DFT results

When ordered Sn₀.₇₅Si₀.₂₅O₂ [I4̄2m] is calculated with vdW-DF2, the volume is 11.6 Å³ per atom.

When In₇Pb₅ [Pmm2] ((001) in-plane biaxial strain of +1.5%) is calculated with HSE, the volume is 29.0 Å³ per atom.

When Fe₆GaSi [R3̄m] is calculated with GGA-PBEsol, the volume is 11.0 Å³ per atom.

We ran PET-OMat-S (machine-learned potential) on stannite Cu₂CdSiTe₄ ((110) in-plane biaxial strain of -1.2%) and found that its volume is 28.3 Å³ per atom.

We ran MACE-MPA-0 (machine-learned potential) on SrCuMnGe₂ [I4̄m2] and found that its volume is 19.6 Å³ per atom.

We ran DFT-LDA on MoCo2CuAl4 [R-3m] and found that its volume is 12.3 Å³ per atom.

We ran Stillinger-Weber (force field) on ordered Cd₀.₆Zn₀.₄Te [Cm] and found that its volume is 31.6 Å³ per atom.

We ran r²SCAN on Ag₃ScGa₂Se₆ [I4̄] and found that its volume is 25.8 Å³ per atom.

We ran PET-OMAD-S (machine-learned potential) on In₅AlP₅Sb [P3m1] and found that its volume is 25.8 Å³ per atom.

Experiment gives unstrained SrO (Fm-3m) a volume of 17.19 Å³/atom (298 K, diffraction). We ran HSE on SrO [P63/mmc] (+2% biaxial strain in the (11-20) plane) and found that its volume is 17.4 Å³ per atom.

When SrLaCuS₃ [Cmcm] (under uniaxial strain of +0.8% in the [010] direction) is calculated with r²SCAN, the volume is 23.9 Å³ per atom.

When ordered ScAs₀.₅Sb₀.₅ [Imma] is calculated with GGA-PBEsol, the volume is 22.2 Å³ per atom.

We ran r²SCAN+D3(BJ) on C6Cl2N4S2 [P21/c] (at 6 GPa) and found that its volume is 12.5 Å³ per atom.

Measurements on unstrained MgAl2O4 (Fd-3m) find a volume of 9.45 Å³/atom (diffraction). When MgAl2O4 spinel [Fd-3m] (-1.5% biaxial strain in the (110) plane) is calculated with MACE-MPA-0 (machine-learned potential), the volume is 9.5 Å³ per atom.

When Sc₃ZrPt₂ [P4/mmm] is calculated with GGA-PBEsol, the volume is 18.9 Å³ per atom.

When Ca₃In₃Sn₂VO₁₄ [P321] is calculated with optPBE-vdW, the volume is 14.7 Å³ per atom.